DFT results

N1 Ti1, (110) surface plane, 9.0 Å slab by PW91 (remark: doubtful: it includes the strain energy of another functional's geometry) -> γ_surf 2.6 J m-2
Ca1 Mg1 S2 [No. 166], (11-20) surface plane, 3.8 Å slab by PBEsol -> γ_surf 0.7 J m-2
Ge1 Sc4 Te7 [No. 164], As at the Te position (As_Te) (site 4 of 4), 1/21 substitution by r²SCAN+rVV10 -> substitutional energy 0.7 eV
Bi1 I1 Se1 [No. 62] by MS2 -> directionally averaged hole effective mass (harmonic mean) 0.899 m_0
Fe1 La2 Ru1 Si2 [No. 115], neutral missing La atom (v_La), vs. pure elements, 24 atoms/cell by PBE -> formation enthalpy 2.9 eV
Ge1 Ni2 Si1 [No. 11], (010) surface plane, 3.4 Å slab by PBE -> work function φ 4.5 eV
Al6 Nb1 Ti1 [No. 12], Ge at the Al position (Ge_Al) (next to 8 Al, 1 Nb and 3 Ti), 1/18 substitution by r²SCAN+D3(BJ) -> substitutional energy 0.1 eV
brunogeierite (GeFe2O4) by CHGNet 0.3.0 (machine-learned potential) -> volume per atom 11 Å3/atom [measured: volume = 10.63 Å³/atom (diffraction)]
NbWS2Te2 [P-6m2], Re substituting for W, 1 in 4 by LAK (remark: doubtful: the cells may differ in a second way, such as a distortion that only some of them made, so their differences needn't come from the stated change) -> density of states within about 0.4 eV of the Fermi energy 0.533 states/eV per atom
K1 Li1 Nb1 O6 Ta1 [No. 146] by PBEsol -> mass density 5.589 g/cm^3, average nearest-neighbour interatomic distance 1.990 Å, unit-cell edge length a 5.546 Å, length of lattice vector c 13.92 Å, mean Ta–neighbor distance (6 nearest neighbors) 1.988 Å, mean Nb–neighbor distance (6 nearest neighbors) 2.000 Å
Au1 Tl2 [No. 140] by PBE -> ΔHf 0.0 eV atom⁻¹
Ga3Al2P4As [Cm], neutral H interstitial, 30-atom cell, from the pure elements by PBEsol -> formation enthalpy 1.7 eV
Ti2N2ClBr [Pmm2], S substituting for Br, 1 in 4 by PBE+D3(BJ) -> unit-cell edge length a 3.246 Å, b-axis lattice constant 3.940 Å, length of lattice vector c 8.049 Å, average bond length at the dopant site (2 nearest neighbors) 2.409 Å, lattice volume change on a per-atom basis -0.924 %
Mg1 O5 Zn4 [No. 139], Ga at the Zn position (Ga_Zn) (site 2 of 2), 1/20 substitution by r²SCAN+rVV10 (remark: doubtful: it includes the strain energy of another functional's geometry) -> substitutional energy 0.8 eV
Mo2 N5 Ta1 W2 [No. 187], neutral missing Ta atom (v_Ta), supercell of 40 atoms by r2SCAN -> density of states within about 0.4 eV of the Fermi energy 0.452 states/eV per atom
Ni1 Si2 Ti1, film with its surfaces parallel to the (001) planes, ~10 Å thick, indexed on the ordered crystal's axes, outermost Ti replaced by Ta by PBEsol -> average nearest-neighbour interatomic distance 2.351 Å, thickness d from the bottommost to the topmost atom 7.678 Å, distance from a substituent to the closest unsubstituted atom of the slab 2.521 Å